Simulation summary

O₄ScTa (100) surface in Cmmm, orthorhombic, 10.0 Å film | DFT-PBEsol | theoretical bandgap 0.3 eV
alpha-Al₁₁La₃, Hf at the La position (site 1 of 2), 16.7% Hf | DFT-r2SCAN | a 4.452 Å | cell length b 9.875 Å | cell length c 12.91 Å | average distance from the dopant site to its 16 nearest neighbors 3.341 Å | volumetric strain based on volume per atom -3.109 %
AgFe in P4/mmm, tetragonal | DFT-PBEsol | crystal density 9.574 g/cm3 | ⟨dNN⟩ 2.667 Å | avg. distance from Ag to its 12 NNs 2.720 Å | avg. distance from Fe to its 12 NNs 2.720 Å
Al₃B₈Mg in P6/mmm, hexagonal, neutral missing Mg atom, 48-atom cell | DFT-PBE (remark: doubtful) | average DOS within approximately ±0.4 eV of the Fermi level 0.117 states/eV per atom
MoCrSi2 in P21 | DFT-PBEsol | shortest interatomic distance 2.318 Å
Pt3S2Se4 in C2/m, (010) surface, 5.6 Å film | DFT-PBE (remark: doubtful: it includes the strain energy of another functional's geometry) | surface energy γ 0.9 J/m^2
Se₂V, two-dimensional (2D) nanosheet, under +1.5% of biaxial strain in its plane | DFT-r2SCAN (remark: not the ground state) | average DOS within approximately ±0.4 eV of the Fermi level 0.473 states/eV per atom | spin polarization ratio near the Fermi energy 58.41 % | largest local magnetic moment (spin contribution) 1.226 μ_B
LiMg₇ in P6̄m2, hexagonal, neutral Mg antisite on the Li site, under +0.5% of biaxial strain in the (0001) plane, 48-atom cell | PBE+D3(BJ) | average DOS within approximately ±0.4 eV of the Fermi level 0.389 states/eV per atom
B2 NiMn in Pm-3m, (110) surface, 8.3 Å film | DFT-PBE | surface energy γ 1.7 J/m^2
ordered Mg₀.₂Zn₀.₈O in I4̄, tetragonal | HSE06@PBE | theoretical bandgap 3.0 eV [experiment: Mg0.2Zn0.8O (alloy, wurtzite, P63mc): optical gap = 3.75 eV (film, 300 K, nominal composition, Mg fraction 0.1725 by EDX, Tauc plot of absorption)]
ordered AlP₀.₅As₀.₅ (010) surface in Cm, monoclinic, 7.9 Å film | DFT-r2SCAN | E_vac − E_CBM 4.2 eV
Al₃Ga₂InP₆ in P31m, trigonal | WC | me* 0.30 mₑ
O₆Pb₂TaTi in P4/mmm, tetragonal, neutral missing Pb atom, 30-atom cell, from the pure elements | DFT-PBE | defect formation energy -1.5 eV
CdCuSe₂ in R3m, rhombohedral | DFT-r2SCAN | average DOS within approximately ±0.4 eV of the Fermi level 0.546 states/eV per atom
Cd5SeTe4 in R3m, (010) surface, 9.3 Å film | DFT-r2SCAN | E_vac − E_CBM 3.9 eV
hcp Al | SevenNet-l3i5 (machine-learned potential) | cell volume per atom 16 Å³/atom [experiment: Al (Fm-3m): volume = 16.41 Å³/atom (diffraction)]
CdI2-type HfSe₂, two-dimensional (2D) nanosheet, 4 layers | DFT-HSE06 | ionization potential 6.0 eV
CGaTi₂ MAX phase in P6₃/mmc, hexagonal | DFT-PBEsol | a 3.045 Å | cell length c 13.30 Å [experiment: a = 3.063, c = 13.312 Å (single crystal, X-ray diffraction)]
TaNb, (010) film, about 14 Å thick ({110} on the underlying cubic axes) | DFT-PBE | E_vac − EF 4.8 eV
InN₄Sc₂Y (100) surface in I4̄m2, tetragonal, 11.6 Å film | DFT-PBEsol | ⟨dNN⟩ 2.220 Å | film thickness t from the outermost nuclear positions 9.401 Å | shortest interatomic distance 2.163 Å
cubic Laves phase Au₂Pb, neutral missing Au atom, 24-atom cell | DFT-r2SCAN | average nearest-neighbor outward relaxation at the defect site -0.051 Å | maximum host-atom displacement 0.087 Å
PbSnSeTe in R3m, (11-20) surface, 6.7 Å film | DFT (LDA) | theoretical min. direct gap 0.794 eV
chalcopyrite CuInS₂ (110) surface in I4̄2d, tetragonal, 7.9 Å film | DFT-PBEsol | E_vac − E_CBM 4.5 eV [experiment: CuInS2 (chalcopyrite, I-42d): electron affinity = 4.04 eV]
ordered Hf₀.₅Zr₀.₅O₂ (010) surface in Pmmn, orthorhombic, 5.4 Å film | HSE06@PBE | E_vac − E_CBM 1.5 eV